1. ScMgRhPb (F-43m, #216): DFT-r2SCAN atomic volume 19.2 A^3/atom
2. CoPt3 (Pm-3m, #221): DFT-r2SCAN atomic volume 14.5 A^3/atom; vs experiment: volume 14.06 Å³/atom (diffraction)
3. Cu7O8 (Fm-3m): DFT-r2SCAN atomic volume 12.2 A^3/atom
4. TlPr2CuO6 (P2_1/c, #14): DFT-r2SCAN atomic volume 13.3 A^3/atom
5. KPdZr2Te6 (R-3): r2SCAN+rVV10 atomic volume 35.2 A^3/atom
6. Ba2CaWO6 (I4/m, #87): DFT-HSE06 atomic volume 14.8 A^3/atom; vs experiment: volume 14.81 Å³/atom (diffraction)
7. Sr(OH)2 (Cmc2_1, #36): r2SCAN+rVV10 atomic volume 12.8 A^3/atom
8. CdZrF6 (Fm-3m, #225): PBE0 atomic volume 19.1 A^3/atom
9. CrB2 (Fd-3m, #227): DFT-PBE atomic volume 7.2 A^3/atom; vs experiment: CrB2 (P6/mmm): volume 7.82 Å³/atom (diffraction)
10. Rb2BaHfSi2O8 (P-3m1, #164): DFT-HSE06 atomic volume 14.9 A^3/atom
11. SrCuScS3 (P2_1/m, #11): HSEsol atomic volume 20.2 A^3/atom
12. Co2NiP (I-4, #82): DFT-r2SCAN atomic volume 10.8 A^3/atom
13. Ba3LaAcSb2Se3 (R3m, #160): r2SCAN+rVV10 atomic volume 36.6 A^3/atom
14. As4S5 (P21/m): r2SCAN+D4 atomic volume 25.6 A^3/atom; vs experiment: volume 25.17 Å³/atom (diffraction)
15. Ti5S8 (C2/m, #12): DFT-PBE atomic volume 18.2 A^3/atom
16. BaMnPdAs2 (P4/nmm, #129): DFT-r2SCAN atomic volume 23.1 A^3/atom
17. BaFe2N2 (Ibam, #72): DFT-r2SCAN atomic volume 17.9 A^3/atom
18. CoO2H (P2_12_12_1, #19): r2SCAN+rVV10 atomic volume 6.7 A^3/atom; vs experiment: CoO2H (P63/mmc): volume 7.77 Å³/atom (diffraction)
19. K2Cd3PbSb4 (Cm): DFT-r2SCAN atomic volume 34.1 A^3/atom
20. AgAuO2 (P2_1/c, #14): r2SCANh atomic volume 14.4 A^3/atom
21. LuPb2 (I4/mmm, #139): DFT-r2SCAN atomic volume 27.9 A^3/atom; vs experiment: volume 30.03 Å³/atom (diffraction)
22. Ba6PtTe8 (Fm-3m, #225): r2SCAN+rVV10 atomic volume 43.6 A^3/atom
23. CoMnF5 (C2/c, #15): r2SCAN+U atomic volume 12.7 A^3/atom
24. Y4Os3Ga5 (Amm2): DFT-PBE atomic volume 18.6 A^3/atom